Simulation summary

Zr4Ir4Cu4AlGa3 [P-43m] / DFT (r2SCAN) / density of states within about 0.4 eV of the Fermi level: 0.588 states/eV per atom / energy of mixing from ZrIrCuAl and ZrIrCuGa in the F-43m structure: -0.966 meV/atom
Rh2Sr2GeSi [P4mm], substitutional K impurity at the Sr site (next to 4 Rh and 4 Si), 1 in every 8 substituted / PBEsol+SOC / density of states within about 0.4 eV of the Fermi level: 0.530 states/eV per atom
Cs2SeO3 [P-3m1] / SevenNet-l3i5 (machine-learned potential) / shear modulus (Hill average): 6.79 GPa / Young's modulus (Hill average): 18.34 GPa / elastic constant C11: 34.52 GPa / elastic constant C12: 17.94 GPa / elastic constant C13: 14.12 GPa / elastic constant C33: 26.71 GPa
BaSeP2O8 [C2/m] / SG4 / volume: 13.9 Å³/atom
CdCu2GeTe4 [I-42m], substitutional As impurity at the Te site, 1 in every 16 substituted / DFT (PBEsol) / substitution energy: 0.52 eV
MoVSe2Te2 [Pm], sheet, 3 layers / v2-sregTM (remark: doubtful) / work function: 5.56 eV
MgTi2Nb [P4/mmm], (110) surface, 9.3 Å film / hybrid DFT (HSE06) / work function: 4.25 eV
orthorhombic CuGeO3 / PBEsol+DMFT / computed band gap: 3.44 eV; vs experiment: optical gap 3.5 eV (roughly, at an unstated temperature, from the absorption edge)
PdAgF4 [C2/c], Se substituting for F (2-fold site), 1 in 16 / AM05 / density of states within about 0.4 eV of the Fermi level: 0.325 states/eV per atom
Fe6BGe2 [P-62m] / DFT (PBEsol) / density of states within about 0.4 eV of the Fermi level: 0.675 states/eV per atom / spin polarisation near the Fermi level: -45.35 % / largest spin moment on one atom: 2.264 μB
Y2IrRh [P4/mmm] / hybrid DFT (HSE06) / density of states within about 0.4 eV of the Fermi level: 0.326 states/eV per atom
AgNiCo2 [I4/mmm] / PET-OMat-S (machine-learned potential) / bulk modulus: 160 GPa
TaO2 [I41/a], (110) surface, film 10.2 angstroms in thickness / SG4 (remark: doubtful: it includes the strain energy of another functional's geometry) / surface energy: 0.93 J/m2
MgIn2GeO6 [R3], neutral O vacancy (site 1 of 2), 40-atom cell, from the pure elements / DFT (r2SCAN) / formation energy: 4.79 eV
MgRu2Ge2 [I4/mmm], Pb substituting for Mg, 1 in 5 / DFT (PBEsol) / density of states within about 0.4 eV of the Fermi level: 0.416 states/eV per atom
Cu3Co7 [P3m1], substitutional Li impurity at the Cu site (site 1 of 3), dopant: Li, 16.7% / MVS / density of states within about 0.4 eV of the Fermi level: 0.728 states/eV per atom / spin polarisation near the Fermi level: -64.21 % / net spin moment of the cell: 24.48 μB / largest spin moment on one atom: 1.860 μB
B20 NiSi, substitutional Bi impurity at the Si site, 1 in every 16 substituted / DFT-LDA / density of states within about 0.4 eV of the Fermi level: 0.345 states/eV per atom
AlB2-type VB2, substitutional Ta impurity at the vanadium site, 1 in every 8 substituted / DFT (r2SCAN) / density of states within about 0.4 eV of the Fermi level: 0.378 states/eV per atom
Zn2Cu3Mg [P63/mmc] / DFT (r2SCAN) / formation energy: -0.09 eV/atom
CrTi2Zr2N5 [I4/mmm], neutral vacancy on the N sublattice (next to 1 Cr, 1 Ti and 4 Zr), periodic cell with 50 atoms / DFT (r2SCAN) / mean outward shift of the defect site's first shell of neighbours: 0.027 Å / largest shift of a host atom: 0.064 Å
CaSrS2O8 [P-3m1], substitutional F impurity at the O site (1-fold site), 1 in every 24 substituted / hybrid DFT (HSE06) / substitution energy: 1.59 eV
Hf2Co2Au [P4/mbm] / DFT-LDA / computed band gap: 0.00 eV
MoHfTi2C4 [C2/m] / DFT (r2SCAN) / volume: 10.7 Å³/atom
SnAu2F8 [P-1] / SevenNet-l3i5+D3(BJ) (machine-learned potential) / bulk modulus: 21 GPa